With DFT (r2SCAN), we obtain for La3PtCu (P-1) a calculated Eg (with SOC) of 0.00 eV. Calculations on Li4AlRh3O8 (R-3m) with hybrid DFT (HSE06) yield a calculated Eg (with SOC) of 3.36 eV. With DFT (r2SCAN), we obtain for orthorhombic Li₄Th₃Sn₄ (Immm) a calculated Eg (with SOC) of 0.00 eV. With hybrid DFT (HSE06), we obtain for hexagonal Hf₃Se₄ (P6₃/m) a calculated Eg (with SOC) of 0.00 eV. With DFT (r2SCAN), we obtain for Hf6NiSn2 (P-62m) a calculated Eg (with SOC) of 0.00 eV. With DFT (r2SCAN), we obtain for rhombohedral Ca₃Ag₈Au (R3m) a calculated Eg (with SOC) of 0.00 eV. With hybrid DFT (HSE06), we obtain for monoclinic Ag₅AuTe₃ (C2/c) a calculated Eg (with SOC) of 0.00 eV. Calculations on orthorhombic tin(II) telluride (Cmcm) with r2SCAN+rVV10 yield a calculated Eg (with SOC) of 0.00 eV. Experiment gives SnTe (Fm-3m) a band gap of 0.2 eV.